DFT results

Within PBEsol, C15 titanium diberyllide is found to have a ΔE_f of -0.2 eV per atom.

Within PBE, CaAuGa (#62) is found to have a volume per atom of 22 Å3/atom. Experimentally, CaAuGa (Pnma) has a volume of 21.31 Å³/atom (diffraction).

KCeTiO4 (#129) was studied in r2SCAN+U (remark: the magnetic order is undecided), where its magnetic moment equals 0.1 Bohr magnetons per atom.

Within r²SCAN, Li9MoTc7O32 (#8) is found to have a net Bader charge of oxygen of -0.91 e.

SmMgSn2 (#123) was studied in the free ion's multiplets, where its effective magnetic moment of the free f ion at 300 K equals 1.6 Bohr magnetons.

Within r²SCAN, K4Cu3F8 (#139) (remark: the magnetic order is undecided) is found to have a largest atom-resolved magnetic moment of 0.58 Bohr magnetons, a saturation magnetisation μ_0M_s of 0.05 T and a lowest energy among non-FM spin configurations, referenced to FM of 0.0 meV per magnetic atom.

Ac3NS3 (#161) was studied in r²SCAN, where its magnetic moment equals 0.0 Bohr magnetons per atom.

lutetium sulfide (#62) was studied in HSE06, where its computed VBM–CBM gap equals 1.4 eV. Experiment gives Lu2S3 (corundum, R-3c) a band gap of 3.18 eV.

Within HSE06, on the structure from HSEsol, AgBS2 (#122) is found to have an optical dielectric constant ε_∞ calculated with HSE06 of 6.61.

WB3P5 (#186) was studied in r²SCAN, where its computed VBM–CBM gap equals 0.7 eV.

Within r²SCAN, SrZnSn (#194) is found to have a magnetic moment of 0.0 Bohr magnetons per atom.

Within PBE, GdMgAgZn (F-43m) is found to have a ΔE_f of -0.3 eV per atom.